formula & space group & case & method & remark & result & experimental value \\
\hline
tetragonal AlLa$_{2}$O$_{6}$Sc & P4/mmm & under 5 GPa pressure & GGA-PBEsol & - & cell parameter a 5.437 angstrom; lattice parameter c 3.908 angstrom; crystallographic density D$_{x}$ 6.407 g/cm3; average nearest-neighbor distance 2.048 angstrom; distance from aluminum to the closest atom in its first coordination shell 1.835 angstrom; maximum first-shell bond length around aluminum 1.954 angstrom & - \\
monoclinic CGe$_{7}$Si$_{8}$ & C2 & - & HSE06@PBE & - & calculated electronic band gap 0.92 eV & - \\
cubic ordered Si$_{0.375}$Ge$_{0.625}$ & P-43m & (001) plane strained biaxially by -0.5% & GGA-PBE & - & volume per atom 22.4 A^3/atom & - \\
tetragonal GeHf$_{2}$O$_{8}$Si & I-4 & - & HSE06@PBE & - & calculated minimum direct band gap 6.759 eV & - \\
B2 AlSc & - & (111) plane strained biaxially by +1.5% & GGA-PBE & - & min. optical phonon freq. at Γ (imag. as negative) 258.1 cm^-1 & - \\
AsSe$_{3}$Sn & - & sheet, uniaxial ΔL/L$_{0}$ = +1.2% along the in-plane direction orthogonal to a shortest lattice vector & r²SCAN & - & calculated minimum direct band gap 0.840 eV & - \\
tetragonal Mo$_{2}$NbO$_{10}$Ti & P4mm & - & PET-OMat-S (machine-learned potential) & - & volume per atom 14.6 A^3/atom & - \\
monoclinic Mo$_{3}$S$_{4}$Se$_{4}$W & Pm & (001) plane strained biaxially by +2% & rev-vdW-DF2 & - & electron band mass 0.64 m_0 & - \\
cubic ordered Al$_{0.75}$Ga$_{0.25}$Sb & P-43m & (001) plane strained biaxially by -1% & HSE06@PBE & - & calculated electronic band gap 1.02 eV & - \\
gamma-GaSe & R3m & -2% biaxial strain in the (0001) plane & PBE0@PBE & doubtful: the step to a band edge, which was taken from another method's bands, may not hold here & calculated electronic band gap 2.48 eV & unstrained GaSe (R3m): band gap = 2.0 eV \\
tetragonal CaSe$_{2}$ & I4/mmm & - & r2SCAN+rVV10 & - & min. optical phonon freq. at Γ (imag. as negative) 24.08 cm^-1 & - \\
orthorhombic Co$_{5}$Fe$_{6}$Ni & Pmmm & - & GGA-PBEsol & - & maximum first-shell bond length around cobalt 2.429 angstrom & - \\
hexagonal S$_{4}$TaW & P-6m2 & - & LDA & - & heat of formation -1.21 eV per atom & - \\
monoclinic Al$_{6}$HfO$_{12}$Sr & C2 & - & HSE06@PBE & - & calculated minimum direct band gap 5.256 eV & - \\
HfTiNbVN4 & P2/m & on the lattice of HfTiTaNbN4 & GGA-PBE & - & total magnetic moment per atom 0.13 μ_B/atom & - \\
cubic O$_{6}$SnSr$_{2}$Ti & Fm-3m & (001) plane strained biaxially by -2% & GGA-PBEsol & - & elastic strain energy 12.49 meV/atom; direction-averaged in-plane stress σ$_{ip}$ (positive for tension) -7.977 GPa & - \\
GeS & R3m & - & GGA-PBE & - & volume per atom 21.0 A^3/atom & GeS (Pnma): volume = 20.48 Å³/atom (diffraction) \\
Al4Se3S & P3m1 & - & r2SCAN+rVV10 & - & electron band mass 0.49 m_0 & - \\
TiSiO4 & Cmmm & +4.5% uniaxial strain along [001], other dimensions held & GGA-PBEsol & without LO-TO splitting & highest Γ-point phonon frequency 807 cm^-1 & - \\
orthorhombic O$_{8}$Ru$_{3}$W & Pmmm & (001) plane strained biaxially by -0.5% & PET-MAD-S 1.6 (machine-learned potential) & - & elastic strain energy 1.017 meV/atom; direction-averaged in-plane stress σ$_{ip}$ (positive for tension) -3.090 GPa & - \\
hexagonal WO3 & P6/mmm & - & GGA-PBE & - & G$_{H}$ 112.5 GPa; Young's modulus (Voigt–Reuss–Hill average) 278.5 GPa; C11 372.0 GPa; C12 86.88 GPa; C13 31.17 GPa & - \\
trigonal BGaPSb & P3m1 & - & LDA & doubtful & ε$_{s}$ 12.0 & - \\
monoclinic ordered W$_{0.125}$Mo$_{0.875}$ & P2/m & - & GGA-PBEsol & - & average DOS within approximately ±0.2 eV of the Fermi level 0.634 states/eV per atom & - \\
tetragonal GeN$_{8}$Si$_{3}$Zn$_{4}$ & P-4 & - & LDA & - & volume per atom 10.3 A^3/atom & - \\
monoclinic ordered Zr$_{0.4}$Ti$_{0.6}$N & C2/m & - & MACE-MPA-0 (machine-learned potential) & - & volume per atom 10.7 A^3/atom & - \\
cubic Se$_{4}$V$_{2}$Zn & Fd-3m & - & LDA & - & calculated electronic band gap 0.00 eV & - \\
wurtzite GaP & P6$_{3}$mc & - & GGA-PBEsol & - & volume per atom 20.1 A^3/atom & GaP (F-43m): volume = 20.24 Å³/atom (diffraction) \\
trigonal GeO$_{8}$Si$_{2}$Ti & P3m1 & - & SCAN & - & m$_{h}$* (harmonic average over directions) 1.889 m_0 & - \\
rocksalt LaS & - & - & GGA-PBE & - & B$_{0}$ 83 GPa & bulk modulus = 83 GPa (fcc) \\
simple cubic Si & - & under 2.5 GPa pressure & LDA & - & average DOS within approximately ±0.2 eV of the Fermi level 0.418 states/eV per atom; mean Fermi velocity ⟨v$_{F}$⟩ 13.19 10⁵ m/s & - \\
cubic CTa & F-43m & - & GGA-PBEsol & - & D(E$_{F}$) 0.356 states/eV per atom; mean Fermi velocity ⟨v$_{F}$⟩ 7.022 10⁵ m/s & - \\
rhombohedral BaHfN$_{2}$ & R3m & - & r²SCAN & - & volume per atom 19.8 A^3/atom & - \\